DFT results

When FeSc(BO3)2 in R-3 is calculated with DFT (PBE), the highest magnetic moment on any atom is 3.86 Bohr magnetons, the saturation magnetization is 0.00 T and the energy by which FM order is favored over the best competing order is -17 meV per magnetic atom.
When MnCoSb in P42/mmc is calculated with DFT (r2SCAN), the highest magnetic moment on any atom is 3.77 Bohr magnetons, the saturation magnetization is 1.08 T, the absolute spin polarisation at the Fermi level is 15 % and the energy by which FM order is favored over the best competing order is 19 meV per magnetic atom. Experimentally, MnCoSb (Fm-3m) has a saturation moment per atom of 1.333 μB (magnetization).
When 1T-CrTe2 in P-3m1 is calculated with r²SCAN+rVV10 (remark: the magnetic order is undecided), the highest magnetic moment on any atom is 2.96 Bohr magnetons, the saturation magnetization is 0.38 T, the absolute spin polarisation at the Fermi level is 29 % and the energy by which FM order is favored over the best competing order is 2 meV per magnetic atom. Experiment gives CrTe2 (P-3m1) a saturation moment per atom of 0.7 μB (magnetisation).
We ran r²SCAN+U on tetragonal manganese chromium tungsten oxide MnCrWO6 in P4_2nm, #102 and found that its highest magnetic moment on any atom is 3.38 Bohr magnetons, its saturation magnetization is 0.00 T and its energy by which FM order is favored over the best competing order is -12 meV per magnetic atom.
When trigonal uranium tantalum carbide UTa2C2 in P-3m1, #164 is calculated with DFT (r2SCAN), the highest magnetic moment on any atom is 0.68 Bohr magnetons, the saturation magnetization is 0.06 T, the absolute spin polarisation at the Fermi level is 48 % and the energy by which FM order is favored over the best competing order is 6 meV per magnetic atom.
We ran r²SCAN+U on CsCr2F6 in C2 and found that its highest magnetic moment on any atom is 3.10 Bohr magnetons, its saturation magnetization is 0.00 T and its energy by which FM order is favored over the best competing order is -3.7 meV per magnetic atom.
We ran DFT (r2SCAN) on orthorhombic lutetium ruthenium oxide LuRuO4 in Pca2_1, #29 and found that its highest magnetic moment on any atom is 1.35 Bohr magnetons, its saturation magnetization is 0.00 T and its energy by which FM order is favored over the best competing order is -86 meV per magnetic atom.
When orthorhombic lithium manganese phosphide LiMnP in Fddd, #70 is calculated with r²SCAN+rVV10, the highest magnetic moment on any atom is 3.82 Bohr magnetons, the saturation magnetization is 0.00 T and the energy by which FM order is favored over the best competing order is -485 meV per magnetic atom.
We ran r²SCAN+U+rVV10 on tetragonal potassium cobalt oxide KCoO2 in P4/nmm, #129 and found that its highest magnetic moment on any atom is 2.68 Bohr magnetons and its saturation magnetization is 0.00 T.
When Mn2FeGaC in P4/mmm is calculated with DFT (PBE), the highest magnetic moment on any atom is 1.28 Bohr magnetons, the saturation magnetization is 0.75 T, the absolute spin polarisation at the Fermi level is 28 % and the energy by which FM order is favored over the best competing order is 5 meV per magnetic atom.
When cubic rubidium manganese vanadium fluoride Rb2MnVF6 in Fm-3m, #225 is calculated with r²SCAN+U, the highest magnetic moment on any atom is 4.26 Bohr magnetons, the saturation magnetization is 0.16 T and the energy by which FM order is favored over the best competing order is -2 meV per magnetic atom.
We ran DFT (r2SCAN) on tetragonal potassium iron phosphide KFeP in P4/nmm, #129 and found that its highest magnetic moment on any atom is 2.64 Bohr magnetons, its saturation magnetization is 0.00 T, its absolute spin polarisation at the Fermi level is 0.0 % and its energy by which FM order is favored over the best competing order is -240.7 meV per magnetic atom.